Task: estimate the PET-OMat-S (machine-learned potential) result for Co₆ZrGe₄Si₂ (P6̄m2, no. 187).
Answer: c44 82.35 GPa, isotropic Poisson ratio (VRH) 0.261, aggregate compressional wave velocity V_P 6.305 km/s, isotropic aggregate V_S 3.586 km/s and Θ_D (elastic) 506.7 K

Task: estimate the DFT-PBEsol result for Na₃As (P6₃/mmc, no. 194).
Answer: volumetric mass density 2.412 g/cm³, ⟨d_NN⟩ 2.940 angstrom, lattice constant a 5.046 angstrom, lattice parameter c 8.984 angstrom and mean bond length between the As site and its 11 nearest neighbours 3.128 angstrom
When it is measured, the density is 2.36 g/cm³ and a = 5.09, c = 8.98 Å (Na3As type).

Task: estimate the GLLB-SC result for ordered Sc₀.₅Al₀.₅N (P6̄m2, no. 187) (sheared by +3% between the [11̄00] and [0001] axes).
Answer: computed bandgap energy 3.66 eV

Q: What does DFT-r2SCAN give for Mo₂NbW (Fm3̄m, no. 225)?
A: The aggregate compressional wave velocity V_P is 5.857 km/s, the isotropic aggregate V_S is 3.083 km/s and the Θ_D (elastic) is 405.8 K.

Task: estimate the DFT-PBEsol result for MoIrO₅ (Amm2, no. 38) ((001) plane strained biaxially by -0.8%).
Answer: volume 12.8 Å3/atom

Task: estimate the DFT-PBE result for EuGa3Al (I4mm) (remark: doubtful).
Answer: near-Fermi-level density of states (DOS, window half-width ≈ 0.2 eV) 0.395 states/eV per atom and spin polarisation near the Fermi level 44.35 %

Task: estimate the MEAM (force field) result for beta-Co.
Answer: volume 11.1 Å3/atom
Experimentally, it has a volume of 11.17 Å³/atom (diffraction).

Task: estimate the BLYP result for Ru₃MoV₂Si₃ (Amm2, no. 38) (constrained to the Ta₂MoRu₃Si₃ lattice).
Answer: near-Fermi-level density of states (DOS, window half-width ≈ 0.2 eV) 1.187 states/eV per atom